compound; space group; system; functional; remark; result; experiment
spinel copper cobalt sulfide; -; +1.6% equibiaxial strain in (001); DFT (PBE); -; "ρ 4.749 g/cm³; mean nearest-neighbor separation 2.257 Å; minimum first-shell coordination distance d_min of S 2.252 Å; longest S–neighbour distance in the first coordination sphere 2.285 Å; ε_⊥ (normal to the (001) plane) -1.483 %"; unstrained CuCo2S4 (carrollite, Fd-3m): density 4.84 g/cm³
Ga2NP; P-4m2; -; RPBE; -; ΔE_f -0.21 eV/atom; -
KLaHfO4; P4/nmm; -; MACE-MPA-0 (machine-learned potential); without LO-TO splitting; highest phonon wavenumber at q = 0 (without LO–TO splitting) 770 cm-1; -
antiperovskite Co3InN; -; -2% uniaxial deformation along [111]; RPBE; -; total magnetic moment per atom 0.59 μ_B/atom; -
ReO3-type tungstic oxide; -; -1% equibiaxial strain in (110); DFT (PBEsol); -; volume 13.6 Å³/atom; unstrained WO3 (P21/c): volume 13.22 Å³/atom (diffraction)
ScInAlN3; P3m1; P3m1 ordered phase, 17% dissimilar pairs; PET-OMAD-S (machine-learned potential); -; ΔE_f -1.01 eV/atom; -
ordered In0.75Al0.25As; Cm; -0.5% equibiaxial strain in (001); PET-OMAD-S (machine-learned potential); -; "elastic strain energy 0.356 meV/atom; average in-plane stress (tensile positive) -0.439 GPa"; -
FeCoB; Pbcm; -; DFT (PBE); -; "near-Fermi-level density of states (DOS, window half-width ≈ 0.4 eV) 0.848 states/eV per atom; spin polarisation of the electronic states near the Fermi level -36.89 %; largest atomic spin magnetic moment 2.042 μB"; -